First-principles data

We ran PET-MAD-S 1.6 (machine-learned potential) on W3Mo2 in No. 166 and found that its enthalpy of formation is -0.01 eV/atom.
When the point defect Al_{Zn} in BaPtZn in No. 194 (1 out of 12) is calculated with r2SCAN, the mean density of states in a window of roughly ±0.4 eV centred on E_F is 0.451 states/eV per atom.
When Sb3AsP12 in R3m is calculated with PET-OMat-S (machine-learned potential) (remark: doubtful: it includes the strain energy of another functional's geometry), the enthalpy of mixing ΔH_mix from the R3m end members AsP3 and SbP3 is 3.717 meV/atom.
When BeCdSn2As4 in No. 82 is calculated with r2SCAN, the calculated smallest direct gap is 0.462 eV.
We ran WC on a (100)-oriented RbNaO surface in No. 129 (thickness t = 8.1 Å) and found that its calculated E_g is 0.79 eV.
When WMo2STeSe4 in No. 8 is calculated with r²SCAN+rVV10, the calculated E_g is 0.96 eV.
We ran TASK on AlB7Sb8 in No. 44 and found that its harmonic average of the effective mass of holes over crystal directions is 0.210 m0.
When the point defect In_{Zn} in Sr2ZnTe2F2 in No. 115 (1 out of 4) is calculated with r2SCAN, the a is 4.264 Å, the lattice parameter c is 9.562 Å, the mean dopant-site bond length (CN = 4) is 2.921 Å and the relative change in volume per atom is 3.452 %.
When Fe6BGe2 in No. 189 is calculated with r²SCAN+rVV10, the mean density of states in a window of roughly ±0.4 eV centred on E_F is 0.451 states/eV per atom, the spin polarization near the Fermi level is -62.26 % and the maximum site-projected spin moment is 2.553 μB.
When a (001)-oriented MgIn2 surface in No. 15 (thickness t = 6.9 Å) is calculated with r²SCAN+D3(BJ), the work function φ is 4.00 eV.
When the point defect W_{Ta}^× in TaW2Mo4 in No. 107 (35-atom cell, μ_i = μ_i(pure element)) is calculated with BEEF-vdW (remark: doubtful: it includes the strain energy of another functional's geometry), the formation energy is 0.38 eV.
We ran r2SCAN on Ga substituting for Ti in LiNbO3-type MgTiO3 in R3c (1 in 8) and found that its M_tot per cell is 1 μB and its maximum site-projected spin moment is 0.210 μB.
When a (010)-oriented Ca2CuGe2 surface in No. 12 (thickness t = 8.6 Å) is calculated with LDA, the mean density of states in a window of roughly ±0.2 eV centred on E_F is 0.457 states/eV per atom.
When Co2PdNi2 in No. 139 is calculated with EAM (force field), the shear modulus (VRH average) is 64.24 GPa, the modulus of elasticity (Hill average) is 171.5 GPa, the elastic modulus C11 is 275.7 GPa, the elastic modulus C12 is 94.56 GPa, the elastic modulus C13 is 153.0 GPa and the elastic modulus C33 is 203.4 GPa.
When a 2D sheet of PtTe2 (platinum ditelluride) in No. 186 (N = 2 layers) is calculated with r²SCAN+rVV10 (remark: doubtful), the work function φ is 4.37 eV. In experiments on PtTe2 (1T, P-3m1), the work function is 4.65 eV (single crystal, (001) face, ultraviolet photoelectron spectroscopy).
We ran PET-MAD-S 1.6 (machine-learned potential) on the point defect Re_{Ti} in rock-salt titanium mononitride in No. 225 (1 out of 16) and found that its energy of substitution is 5.06 eV.
We ran HSE06 on Ag5Al in No. 65 (remark: doubtful: it includes the strain energy of another functional's geometry) and found that its enthalpy of formation is -0.03 eV/atom.
We ran N12 on Sr2SiO4 (strontium orthosilicate) in No. 139 and found that its average volume per atom is 11.8 A^3/atom.
When ZrPdNiSn in No. 216 is calculated with PBEsol, the mean density of states in a window of roughly ±0.4 eV centred on E_F is 0.511 states/eV per atom.
When the point defect Ge_{Al} (next to 1 As and 3 P) in Al3B2P4As in No. 8 (1 out of 21) is calculated with HSE06 (remark: doubtful: the cell isn't fully relaxed), the energy of substitution is 2.12 eV.
We ran HSE06 on β-barium hexafluorozirconate and found that its calculated E_g is 8.80 eV.
When a (010)-oriented NbVO5 surface in No. 11 (thickness t = 3.7 Å) is calculated with r²SCAN+D3(BJ), the specific surface energy is 0.69 J/m2.
We ran LDA on Bi substituting for In in In2AlTe4 in I-42m (1 in 8) and found that its mean density of states in a window of roughly ±0.4 eV centred on E_F is 0.262 states/eV per atom.
When the point defect Se_{i}^× in RaGa2SiSe6 in No. 1 (30-atom cell, μ_i = μ_i(pure element)) is calculated with TM (remark: doubtful: it includes the strain energy of another functional's geometry), the formation energy is 1.34 eV.
We ran r2SCAN on the (001) surface of Ti2As in Pnma (8.1 Å film) and found that its mean density of states in a window of roughly ±0.2 eV centred on E_F is 0.889 states/eV per atom.
We ran SCAN+rVV10 on Sc4N2Se3 in No. 12 (remark: doubtful) and found that its harmonic average of the effective mass of holes over crystal directions is 0.691 m0.
We ran HSE06 on InAlGaP2As in No. 5 and found that its density ρ is 4.209 g/cc, its nearest-neighbor distance averaged over all atoms is 2.426 Å, its a is 5.668 Å, its lattice constant b is 17.11 Å, its lattice parameter c is 5.670 Å and its β (conventional cell) is 90.22 deg.
We ran r2SCAN on Pt substituting for Au (site 1 of 3) in ScAu3O6 in P-1 (1 in 9) and found that its calculated largest E_g near the Fermi energy is 0.511 eV and its calculated electronic gap between occupied and empty levels is 0.285 eV.
When the point defect Si_{Al} in TaRuCoAl in No. 216 (1 out of 8) is calculated with SevenNet-l3i5 (machine-learned potential), the energy of substitution is 0.76 eV.
When the point defect Cu_{i}^× in Mg3CdZn4S8 in No. 8 (cell size N_atoms = 32) is calculated with HSE06, the calculated electronic gap between occupied and empty levels is 0.000 eV.
When a neutral Y vacancy in Mg2YPd4Sn in R-3m (32-atom cell) is calculated with r2SCAN, the mean density of states in a window of roughly ±0.4 eV centred on E_F is 0.358 states/eV per atom.
When the point defect Ga_{Mn} in La3MnAlS7 in No. 173 (1 out of 4) is calculated with HSE06 (remark: not the ground state; doubtful: it includes the strain energy of another functional's geometry), the energy of substitution is 2.86 eV.